Zr2PCl2 (R-3m); r2SCAN+rVV10; cell volume per atom 20.7 Å³ per atom
PdAgH (R3m); r²SCAN; ΔEf -0.08 eV per atom
Na2O2 (Immm); TASK; theoretical energy band gap 3.86 eV
delafossite CuGaO2 (R-3m); r²SCAN; ΔEf -1.49 eV per atom
BI₃ (P6₃/mmc); r2SCAN+D4; cell volume per atom 53.5 Å³ per atom; vs experimental value: BI3 (P63/m): volume 38.48 Å³/atom (diffraction)
BeLi₆O₄ (P6₃mc), temperature: 300, bands: hse06, carriers: holes, doping: 19; phonons at Γ and the response to a field (r2SCAN); εs (AMSET input) 9.7; effective polar optical phonon energy ħω_po 87 meV
beta-GaLiO₂; a calculation of effective masses (r2SCAN on HSE06's structure, without spin-orbit coupling); r2SCAN-calculated average mh* 1.95 m₀; electron density-of-states effective mass 0.42 m₀; minimum directional electron effective mass 0.41 m₀; electron effective mass in the heaviest direction 0.45 m₀; energy of the next band above the CBM at the same k-point, relative to the CBM 3.43 eV; density of states effective mass of holes mdh 2.46 m₀
LaAcBr4F2 (P-6m2); r2SCAN+rVV10; ΔEf -3.09 eV per atom
C54 TiGe2 (Fddd); r²SCAN; cell volume per atom 15.8 Å³ per atom; vs experimental value: volume 15.97 Å³/atom (diffraction)
Li5Zn2Al5H4 (R-3m); r2SCAN+rVV10; ΔEf -0.23 eV per atom
1T-Lu₂CCl₂; r2SCAN+D4 with independent particles and r2SCAN+D4's gap; ion-clamped dielectric constant within the independent-particle approximation (IPA) 7.13; polarization anisotropy of the absorption onset 0.39 eV
Ho2O2(CN2) (P-3m1); r²SCAN; crystal density 7.01 g/cm³; E_hull (compound itself excluded from the hull) -70 meV/atom
KGaS2 (C2/c); r²SCAN; net magnetic moment μ 0.00 Bohr magnetons per atom
AgMg₃Sr₂ (R3̄m), wavelength: 300, thickness: 10; PBE, from the optical spectrum; intraband plasma energy ħω_p 4.11 eV
GeI₃F (R3m); HSE; theoretical Eg^dir 2.83 eV
KNbO2F2 (P21/m), gap: HSE06, wavelength: 589, thickness: 500; r2SCAN+rVV10 with independent particles and HSE06's gap, where absorption reaches 1 per μm; E(α = 1 μm⁻¹) 5.56 eV